SOGGA run on copper aluminum diselenide in P42/m (remark: without LO-TO splitting) finished: maximum zone-center phonon frequency (no LO-TO splitting) = 430 cm-1
PBEsol run on Sn3Si5GeC3 in Cm, +1.5% biaxial strain in the (001) plane (remark: without LO-TO splitting) finished: maximum zone-center phonon frequency (no LO-TO splitting) = 705 cm-1
PBEsol run on Cr2ZnB in P63/mmc (remark: without LO-TO splitting) finished: maximum zone-center phonon frequency (no LO-TO splitting) = 766 cm-1
r2SCAN run on Rh2ZnIn in P4/mmm, +2% (110) biaxial strain, out-of-plane dimension fixed (remark: without LO-TO splitting) finished: maximum zone-center phonon frequency (no LO-TO splitting) = 193 cm-1
r2SCAN run on LaAuGa6 in P4/mmm (remark: without LO-TO splitting) finished: maximum zone-center phonon frequency (no LO-TO splitting) = 251 cm-1
CHGNet 0.3.0 (machine-learned potential) run on zinc-blende indium phosphide, ε_biax = +1% in the (110) plane (remark: without LO-TO splitting) finished: maximum zone-center phonon frequency (no LO-TO splitting) = 203 cm-1 [experiment: unstrained InP (zinc blende, F-43m): highest zone-centre phonon 305 cm⁻¹ (single crystal, 300 K, Raman scattering)]
PBEsol run on cubic trivanadium silicide, +0.8% uniaxial deformation along [111] (remark: without LO-TO splitting) finished: maximum zone-center phonon frequency (no LO-TO splitting) = 359 cm-1
PBEsol run on Co2Al3 in I4/mmm (remark: without LO-TO splitting) finished: maximum zone-center phonon frequency (no LO-TO splitting) = 418 cm-1
LDA run on Hf2MoPd in P4/mmm (remark: without LO-TO splitting) finished: maximum zone-center phonon frequency (no LO-TO splitting) = 208 cm-1
CHGNet 0.3.0 (machine-learned potential) run on nickel disilicide in Fm-3m, ε_biax = -2.25% in the (110) plane (remark: without LO-TO splitting) finished: maximum zone-center phonon frequency (no LO-TO splitting) = 258 cm-1
PBEsol run on HfInS in P4/nmm (remark: without LO-TO splitting) finished: maximum zone-center phonon frequency (no LO-TO splitting) = 305 cm-1
PBEsol run on MgPb2Se3 in P-3m1, ε_biax = +1.2% in the (0001) plane (remark: without LO-TO splitting) finished: maximum zone-center phonon frequency (no LO-TO splitting) = 220 cm-1